crystal & symmetry & case & method & remark & result & measured \\
\hline
BiCaBaBr & R3̄m, No. 166 & -4.5% uniaxial strain along [1-100] & WC & - & electron band mass 0.22 m_e & - \\
YHBrI & P-3m1 & - & rev-vdW-DF2 & - & lowest optical-branch frequency at the BZ center (negative for an imaginary mode) 17.98 cm^-1 & - \\
Sn₃AsO₄F₃ & R3, No. 146 & - & DFT-LDA & doubtful: it includes the strain energy of another functional's geometry & formation enthalpy -1.91 eV/atom & - \\
Y2SnC & P63/mmc & - & GGA-PBEsol & - & N(E) within ~0.2 eV of EF 0.395 states/eV per atom; Voigt–Reuss–Hill shear modulus 53.22 GPa; isotropic Young's modulus in the Voigt–Reuss–Hill (VRH) scheme 131.9 GPa; elastic stiffness coefficient c11 155.5 GPa; elastic stiffness coefficient c12 50.00 GPa; elastic stiffness coefficient c13 46.34 GPa & - \\
CuPt₄Ni₃ & P4/mmm, No. 123 & +3% uniaxial strain along [001], other dimensions held & r²SCAN & - & total magnetic moment per atom 0.53 μ_B/atom & - \\
α-cadmium sulphate & - & - & GGA-PBEsol & - & cell volume per atom 12.3 Å³ per atom & volume = 12.12 Å³/atom (diffraction) \\
PtIrRaO₆ & P3̄1c, No. 163 & - & GGA-PBEsol & - & mass per unit volume 8.434 g/cc; average nearest-neighbour interatomic distance 2.044 Å; lattice parameter a 5.316 Å; c lattice constant 11.41 Å & - \\
Ag₃Ni₂Y₃ & P6̄2m, No. 189 & -1% biaxial strain in the (0001) plane & r²SCAN & - & cell volume per atom 20.1 Å³ per atom & - \\
RuCoNi2 & Imm2 & - & PET-OMat-S (machine-learned potential) & - & cell volume per atom 11.6 Å³ per atom & - \\
AgNi₂S₄ & P2/m, No. 10 & -0.8% biaxial strain in the (001) plane & HSE & - & theoretical bandgap 0.00 eV & - \\
δ-SnAu & - & -0.75% uniaxial strain along [0001] & r²SCAN & - & theoretical bandgap 0.00 eV & unstrained SnAu (B8_1, P63/mmc): band gap = 0 eV (a metal, no gap) \\
C22F14 & P21/c & -3% biaxial strain in the (010) plane, other dimensions held & DFT-LDA & - & hole conductivity effective mass (directional harmonic mean) 2.525 m_e & - \\